| Formula | Symmetry | Case | Theory | Remark | Result | experiment |
|---|---|---|---|---|---|---|
| GaSe | - | sheet | PBEsol+D3 | - | ionization energy 5.78 eV | - |
| triclinic Li2H6SeSO10 | P1 | - | vdW-DF-C09 | doubtful: it includes the strain energy of another functional's geometry | formation energy -1.24 eV atom⁻¹ | - |
| Cs2TaCl6 | Fm-3m | - | r2SCAN | - | average volume per atom 31.0 A^3/atom | volume = 30.10 Å³/atom (200 K, diffraction) |
| Mg14SiBi | Amm2 | - | PBE | - | first-shell Mg bond distance (max.) 3.353 Å | - |